crystal & space group & functional & remark & result & expt. \\
\hline
Cs$_2$H$_6$SnO$_6$ & R$\bar{3}$ & DFT (PBE) & - & ε$_∞$ (isotropic average) 2.748; mean long-wavelength refractive index 1.657; double refraction (n$_e$ − n$_o$) 0.026 & - \\
TiHfPb$_2$O$_6$ & R3m & DFT (PBE) & - & ε$_∞$ (isotropic average) 6.678 & - \\
HfGeO4 & Cmmm & PBE+U & - & ε$_∞$ (isotropic average) 4.772; mean long-wavelength refractive index 2.185 & - \\
PbAs$_2$O$_6$ & P$\bar{3}$1m & DFT (PBE) & - & ε$_∞$ (isotropic average) 4.537; mean long-wavelength refractive index 2.130; double refraction (n$_e$ − n$_o$) -0.017 & refractive index = 2.2 (mean index, visible light) \\
Sn$_2$SiGeO$_8$ & Pm & DFT (PBE) & doubtful & ε$_∞$ (isotropic average) 4.456 & - \\
AgCl & F-43m & r2SCAN meta-GGA & - & ε$_∞$ (isotropic average) 3.512; mean long-wavelength refractive index 1.874; double refraction (n$_e$ − n$_o$) 0.000 & AgCl (Fm-3m): refractive index = 2.0622 (at 589.3 nm); AgCl (NaCl type, Fm-3m): electronic permittivity = 4.01 \\
LaBr$_2$Cl & Pm & r2SCAN+D3(BJ) & - & ε$_∞$ (isotropic average) 4.009; mean long-wavelength refractive index 2.002 & - \\
wurtzite ZnS & P63mc & DFT (PBE) & - & ε$_∞$ (isotropic average) 5.847; mean long-wavelength refractive index 2.418; double refraction (n$_e$ − n$_o$) 0.024 & ZnS (cubic): refractive index = 2.368 (wavelength not clearly stated); ZnS (wurtzite, P63mc): size of the birefringence = 0.004 (single crystal, at 1400 nm); ZnS (zincblende, F-43m): electronic permittivity = 5.15 \\
V$_2$InTlO$_6$ & R3 & DFT (PBEsol) & - & ε$_∞$ (isotropic average) 3.718 & - \\
SnGeSiN$_4$ & Cc & DFT (PBEsol) & - & ε$_∞$ (isotropic average) 5.893; mean long-wavelength refractive index 2.428 & - \\
vacancy-ordered double perovskite Cs2SnCl6 & Fm-3m & DFT (PBEsol) & - & ε$_∞$ (isotropic average) 2.976; mean long-wavelength refractive index 1.725; double refraction (n$_e$ − n$_o$) 0.000 & refractive index = 1.672 (powder, at 589 nm, grain immersion in white light) \\
GaInO$_3$ & R3c & DFT (PBE) & - & ε$_∞$ (isotropic average) 4.935; mean long-wavelength refractive index 2.221 & - \\
Sn$_3$GeS$_8$ & I$\bar{4}$2m & r2SCAN+D3(BJ)-ATM & - & ε$_∞$ (isotropic average) 5.665; mean long-wavelength refractive index 2.380 & - \\
CsKAgInCl6 & F-43m & DFT (PBEsol) & doubtful & ε$_∞$ (isotropic average) 3.890; mean long-wavelength refractive index 1.972 & - \\
GaAl$_5$As$_4$Sb$_2$ & Cm & DFT (PBE) & doubtful & ε$_∞$ (isotropic average) 11.25; mean long-wavelength refractive index 3.354 & - \\
Sn$_2$TiO$_6$ & C222 & DFT (PBEsol) & - & ε$_∞$ (isotropic average) 2.985 & - \\
Al$_2$Ga$_3$InP$_6$ & C2 & r2SCAN meta-GGA & - & ε$_∞$ (isotropic average) 8.725; mean long-wavelength refractive index 2.954 & - \\
Sc2GaAlN4 & Cm & DFT (PBE) & - & ε$_∞$ (isotropic average) 8.692; mean long-wavelength refractive index 2.948 & - \\
AlIn$_3$B$_2$N$_6$ & P31m & DFT (PBE) & doubtful & ε$_∞$ (isotropic average) 7.948; mean long-wavelength refractive index 2.819 & - \\
AlGaH6 & Imma & DFT (PBEsol) & - & ε$_∞$ (isotropic average) 4.823; mean long-wavelength refractive index 2.196 & - \\
GeSi$_5$ & Imm2 & DFT (PBE) & doubtful & ε$_∞$ (isotropic average) 13.64; mean long-wavelength refractive index 3.693 & - \\
Si5GeN8 & R-3m & DFT (PBE) & - & ε$_∞$ (isotropic average) 5.580 & - \\
Ti$_2$SiGeN$_4$O$_2$ & P1 & DFT (PBEsol) & - & ε$_∞$ (isotropic average) 4.876; mean long-wavelength refractive index 2.208 & - \\
Ag3NbTe2S2 & Cmm2 & DFT (PBEsol) & - & ε$_∞$ (isotropic average) 6.810; mean long-wavelength refractive index 2.610 & - \\